Calculated properties

NiAs-type BaO [P63/mmc] | r2SCAN+rVV10 | V/N: 20 Å^3/atom
In5CuPd4 [P3m1] | DFT-PBEsol | V/N: 18 Å^3/atom
C6F6 [P21/c] | PET-MAD-S 1.6+D3(BJ) (machine-learned potential) | V/N: 12 Å^3/atom; vs observed: C6F6 (I41/a): volume = 12.62 Å³/atom (125 K, diffraction)
Fe5Si [P-62m], under biaxial strain of -0.5% in the (0001) plane | OFR2 | V/N: 10 Å^3/atom
TiAgAl3 [P3m1], at 5 GPa | DFT-PBEsol | V/N: 17 Å^3/atom
NbY3O7 [Pnma] | MACE-MPA-0+D3(BJ) (machine-learned potential) | V/N: 13 Å^3/atom
LaPtSbO6 [P312], -2.4% biaxial strain in the (10-10) plane | DFT-PBEsol | V/N: 13 Å^3/atom
Ir2I5Br [Cm] | DFT (LDA) | V/N: 30 Å^3/atom
ScBaSiF [P4/nmm] | DFT (LDA) | V/N: 23 Å^3/atom
Cu2B2S3Se [Pc], +3% uniaxial strain along [100] | AM05+U | V/N: 15 Å^3/atom
CsCl-type RuTa | DFT-r2SCAN | V/N: 16 Å^3/atom; vs observed: volume = 16.19 Å³/atom (diffraction)
AlNaSSe [R3m] | DFT-r2SCAN | V/N: 19 Å^3/atom
C6H4ClN3 [Fdd2] | r2SCAN+D3(BJ) | V/N: 11 Å^3/atom; vs observed: volume = 11.94 Å³/atom (293 K, diffraction)
B7N5P2 [R3m], +0.75% biaxial strain in the (11-20) plane | SevenNet-0 (machine-learned potential) | V/N: 8 Å^3/atom
Zr3Cr2C2N3 [I4mm] | DFT-PBEsol | V/N: 11 Å^3/atom
Ne [P63/mmc] | rVV10 (remark: doubtful: two programs disagree under rVV10) | V/N: 17 Å^3/atom
InH3 [R-3c], at 10 GPa | DFT-r2SCAN | V/N: 9 Å^3/atom
Y3Sb2Se [Immm] | PET-OMAD-S (machine-learned potential) | V/N: 27 Å^3/atom
Ag3SO4F [P-43m] | DFT-r2SCAN | V/N: 14 Å^3/atom
AlIn3P2As2 [P3m1] | optB86b-vdW | V/N: 26 Å^3/atom
TlMnF3 [Pm-3m], -1% uniaxial strain along [001] | MACE-MPA-0 (machine-learned potential) | V/N: 16 Å^3/atom
ScAu4Sn [F-43m] | SevenNet-0 (machine-learned potential) | V/N: 20 Å^3/atom
SnWTe4 [Cm] | r2SCAN+rVV10 | V/N: 29 Å^3/atom
ScRb3F6 [Fm-3m] | PET-MAD-S 1.6 (machine-learned potential) | V/N: 20 Å^3/atom